SrTl (Pm-3m): calculated and measured properties

### Volume
| source | value | notes |
|---|---|---|
| WC | 33.08 Å³/atom | calculated |
| r²SCAN+D3(BJ) | 32.78 Å³/atom | calculated |
| vdW-DF | 36.53 Å³/atom | calculated |
| PET-OMAD-S (machine-learned potential) | 32.67 Å³/atom | calculated |
| PBEsol+D3(BJ) | 30.59 Å³/atom | calculated |
| PET-MAD-S 1.6 (machine-learned potential) | 33.37 Å³/atom | calculated |
| PW91 | 34.37 Å³/atom | calculated |
| MACE-MPA-0 (machine-learned potential) | 34.94 Å³/atom | calculated |
| DFT-PBE | 34.96 Å³/atom | calculated |
| SCAN | 32.74 Å³/atom | calculated |
| DFT-PBEsol | 32.56 Å³/atom | calculated |
| DFT (LDA) | 30.83 Å³/atom | calculated |
| SevenNet-l3i5 (machine-learned potential) | 34.81 Å³/atom | calculated |
| DFT-r2SCAN | 33.64 Å³/atom | calculated |
| expt. | 32.92 Å³/atom | diffraction |
| expt. | 32.58 Å³/atom | diffraction |

### Lattice constant a
| source | value | notes |
|---|---|---|
| DFT-PBEsol | 4.023 Å | calculated |
| DFT-PBE | 4.116 Å | calculated |
| DFT-r2SCAN | 4.068 Å | calculated |
| expt. | 4.032 Å | CsCl type (B2), X-ray diffraction |
| expt. | 4.024 Å | CsCl type |
| expt. | 4.038 Å | B2 |
| expt. | 4.02 Å | B2 |